First-principles data

compound	space group	system	method	remark	result	observed
rhombohedral Co9WTa2	R3m	+1.5% [0001] uniaxial strain	PBEsol	-	average lateral strain -0.338 %	-
tetragonal In3PAs2	I-4m2	-	PBE	-	formation energy from the elements -0.23 eV per atom	-
ZrSi2-type HfSi2	-	-	PET-MAD-S 1.6 (machine-learned potential)	-	cell volume per atom 16.1 Å^3/atom	volume = 16.23 Å³/atom (diffraction)
orthorhombic NiYSi3	Cmmm	-	PBE	doubtful: it includes the strain energy of another functional's geometry	formation energy from the elements -0.69 eV per atom	-
trigonal Al3P2As	P3m1	-0.75% [0001] uniaxial strain	GFN1-xTB (tight binding)	-	strain energy 0.432 meV per atom; σ (uniaxial, tension positive) -0.862 GPa	-
ReMo2NbS8	-	two-dimensional (2D) nanosheet, under an in-plane biaxial strain of +3%	HSE06	-	calculated Eg 1.14 eV	-
rhombohedral AlInMgO4	R3m	-	PBE	-	hole conductivity effective mass (directional harmonic mean) 2.597 m_0	-
NbWMoSi6	Fmm2	+1.2% biaxial strain in the (001) plane	PBEsol	-	cell volume per atom 14.0 Å^3/atom	-